Computed values

PBE+U predicts that Gd2CuGa3 [P63/mmc] has a largest atomic spin magnetic moment of 7.050 Bohr magnetons.
r²SCAN gives magnesium cobalt niobium oxide (Mg2CoNb2O8) [C2/c] a largest atomic spin magnetic moment of 2.690 Bohr magnetons.
GGA-PBE gives Cr4Mn19B2C4 [Imm2] a largest atomic spin magnetic moment of 2.240 Bohr magnetons.
r²SCAN gives RbCdVF6 [Imma] a largest atomic spin magnetic moment of 1.850 Bohr magnetons.
PBE+U gives MnO (manganese(II) oxide) [I-4m2] (biaxially strained by +1.5% in the (001) plane) a largest atomic spin magnetic moment of 4.433 Bohr magnetons. Experimentally, unstrained MnO (rock-salt, Fm-3m) has an ordered moment of 4.7 μB (for Mn).
r²SCAN predicts that manganese cobalt cadmium oxide (Mn3Co4CdO12) [Im-3] has a largest atomic spin magnetic moment of 3.800 Bohr magnetons.
PBE+U gives zinc chromium tantalum oxide (Zn2Cr2Ta2O9) [C2] a largest atomic spin magnetic moment of 3.730 Bohr magnetons.
HSE gives a nanosheet of FeCl2 (ferrous chloride) (keeping the MgCl2 lattice) (remark: doubtful: the run may have ended in a false, metastable or unconverged electronic or spin state) a largest atomic spin magnetic moment of 3.670 Bohr magnetons.
PBE+U gives Cs4CuNiF8 [P4/mmm] a largest atomic spin magnetic moment of 1.850 Bohr magnetons.
PBE+U gives strontium vanadium aluminum oxide (SrV2Al2O7) [P1] a largest atomic spin magnetic moment of 1.880 Bohr magnetons.
PBEsol+U predicts that CrNbO4 (chromium niobate) [Cmmm] (↑↓↑↓ spin stacking of (110) planes) has a largest atomic spin magnetic moment of 2.944 Bohr magnetons.
PBE+U predicts that intermetallic Eu2Pd2In [C2/c] has a largest atomic spin magnetic moment of 6.750 Bohr magnetons.
GGA-PBE predicts that manganese bismuth selenide (MnBi2Se4) [C2/m] (ε_biax = -1.5% in the (001) plane, all other strains zero) has a largest atomic spin magnetic moment of 4.655 Bohr magnetons. When unstrained MnBi2Se4 (C2/m) is measured, the ordered moment is 3.45 μB (single crystal, for Mn, 4.2 K, single-crystal neutron diffraction).
PBE+U predicts that GdNiSb [F-43m] has a largest atomic spin magnetic moment of 7.032 Bohr magnetons.
GGA-PBE gives cesium rubidium manganese chloride (CsRbMnCl4) [I4mm] (↑↓↑↓ spin stacking of (001) planes) a largest atomic spin magnetic moment of 4.469 Bohr magnetons and an energy difference ΔE with respect to the ferromagnetically initialised state of -0.31 meV per Mn atom.
GGA-PBE predicts that NaFeAs (sodium iron arsenide) [P4/nmm] (biaxially strained by -3% in the (001) plane) has a largest atomic spin magnetic moment of 1.626 Bohr magnetons, an E_strain of 10.02 meV/atom and a mean in-plane stress σ∥ (positive = tensile) of -3.066 GPa. In experiments on NaFeAs (P4/nmm), the ordered moment is 0.1 μB (for Fe, roughly, in the orthorhombic phase that forms on cooling).
GGA-PBE gives Mn2OS [P21/m] (biaxially strained by -0.8% in the (100) plane) a largest atomic spin magnetic moment of 4.095 Bohr magnetons.
PBE+U gives sodium chromium aluminum oxide (NaCr3Al4O12) [R-3] a largest atomic spin magnetic moment of 2.730 Bohr magnetons.
GGA-PBE predicts that iron iridium boride (Fe2Ir3B) [P4332] has a largest atomic spin magnetic moment of 2.910 Bohr magnetons.
r²SCAN predicts that lithium manganese copper fluoride (LiMnCu2F7) [P-1] has a largest atomic spin magnetic moment of 4.570 Bohr magnetons.
GGA-PBEsol gives CrTaO4 (chromium tantalate) [Cmmm] (biaxially strained by -3% in the (001) plane) a largest atomic spin magnetic moment of 2.646 Bohr magnetons.
r²SCAN gives palladium nickel platinum oxide (PdNiPt2O6) [Cmmm] a largest atomic spin magnetic moment of 1.690 Bohr magnetons.
PBE+U gives sodium cadmium vanadium fluoride (Na2CdVF7) [Imma] a largest atomic spin magnetic moment of 1.890 Bohr magnetons.
GGA-PBE gives niobium iron aluminum carbide (Nb3FeAl2C) [Fd-3m] a largest atomic spin magnetic moment of 0.000 Bohr magnetons.